Simulation summary

Compound  Symmetry  measured  Theory  Mean atomic volume [Å³/atom]
Cs<sub>2</sub>Au  Pnma, #62  -  PBE  53
SrMgTaN<sub>3</sub>  Cc, #9  -  r2SCAN  16
BaMg<sub>3</sub>Zn<sub>2</sub>  P6/mmm, #191  -  r2SCAN  25
TaH  Cccm, #66  -  r2SCAN  10
WOBr3  Immm  -  PBEsol  27
Ca3Rh8B6  Fmmm  volume = 13.37 Å³/atom (diffraction)  r2SCAN  13
K5H(CN2)2  P4/ncc  volume = 19.01 Å³/atom (293 K, diffraction)  r2SCAN  19
Mg2NCl  R-3m  -  r2SCAN+rVV10  14
SbBr2  P4/nbm  -  r2SCAN+D4  32
Li<sub>3</sub>NbO<sub>4</sub>  Fmm2, #42  Li3NbO4 (C2/m): volume = 9.39 Å³/atom (20 K, diffraction)  r2SCAN  9
chalcopyrite AgAlSe<sub>2</sub>  -  volume = 23.83 Å³/atom (diffraction)  r2SCAN+rVV10  24
Cs<sub>2</sub>Au<sub>2</sub>Cl<sub>5</sub>  Cmmm, #65  -  rev-vdW-DF2  32
Tl<sub>2</sub>TiCl<sub>6</sub>  Fm-3m, #225  -  r2SCAN+rVV10  25
LiSb<sub>3</sub>O<sub>4</sub>I<sub>2</sub>  P1, #1  -  r2SCAN  21
Ti<sub>4</sub>Mo<sub>3</sub>Zn  Im-3m, #229  -  r2SCAN  16
Li<sub>5</sub>Cu<sub>3</sub>Co<sub>2</sub>O<sub>10</sub>  C2/m, #12  -  r2SCAN+U  8